GGA-PBEsol predicts that a Cd-for-Cu substitution in LaCuS₂ (lanthanum copper sulfide) (P2₁/c) (12.5% Cd doping) has a calculated widest gap near the Fermi level of 0.712 eV and a calculated gap between filled and empty levels of 0.000 eV. DFT-LDA gives Sn substituting for As in Ca5As4P4 (C2/m) (1 in 8) a calculated gap between filled and empty levels of 0.000 eV. r²SCAN predicts that a rutile titanium dioxide(110) slab (9.8 Å thick) has a mean distance to the nearest neighbour of 1.890 Å, a distance between the film's outermost nuclei of 8.940 Å and a shortest distance between two atoms of 1.833 Å. DFT-LDA gives intermetallic Pd₂Pt₈Ag (C2/m) a calculated band gap of 0.0 eV. HSE predicts that a freestanding sheet of SnGeO₃ (P2₁/c) (thickness of 2 layers) has an electron affinity of 3.3 eV. r2SCAN+SOC predicts that a neutral vacancy on the Ta sublattice (next to 2 Al and 12 Ta) in intermetallic Ta₈Al (I4/mmm) (periodic cell with 27 atoms) has a density of states within about 0.4 eV of the Fermi level of 1.009 states/eV per atom. r²SCAN predicts that an intermetallic CoAu₃Al₆(112̄0) slab (P3m1) (6.3 Å thick) has a mean distance to the nearest neighbour of 2.494 Å, a distance between the film's outermost nuclei of 4.607 Å and a shortest distance between two atoms of 2.341 Å. r2SCAN+rVV10 predicts that PtSnMoS₆ (platinum tin molybdenum sulfide) (P312) has a volume of 21 Å³/atom. r²SCAN gives LiCoC₄O₄ (P4̄3m) a lattice constant a of 5.558 Å. In the lab, LiCoC4O4 (P-43m) shows a = 5.542 Å (crystal structure determination). HISS gives the (10-10) surface of VNi3 (P63/mmc) (8.5 Å film) a calculated band gap of 0.0 eV. HSE predicts that a Cr-for-Al substitution in wurtzite aluminum nitride (1 in every 36 substituted) has a calculated widest gap near the Fermi level of 1.928 eV, a calculated gap between filled and empty levels of 0.916 eV, a net spin moment of the cell of 3 μB and a largest spin moment on one atom of 2.794 μB. Measurements on undoped AlN (wurtzite, P63mc) find a band gap of 6.0 eV (300 K). TASK gives La substituting for W in WAl5 (P6322) (12.5% La) a density of states within about 0.4 eV of the Fermi level of 0.255 states/eV per atom. AM05 predicts that the (101) surface of RhNi2Zn3 (P4/mmm) (8.3 Å film) has a density of states within about 0.2 eV of the Fermi level of 0.568 states/eV per atom. optPBE-vdW gives delafossite copper indium oxide a volume of 14 Å³/atom. Measurements on it find a volume of 13.60 Å³/atom (diffraction). r2SCANh predicts that AlBiTaNbO₈ (P2) has a calculated band gap of 3.5 eV. DSH predicts that a neutral vacancy on the O sublattice (site 4 of 10) in Li₆CuB₄O₁₀ (P1) (periodic cell with 42 atoms) (remark: doubtful) has a calculated widest gap near the Fermi level of 4.580 eV.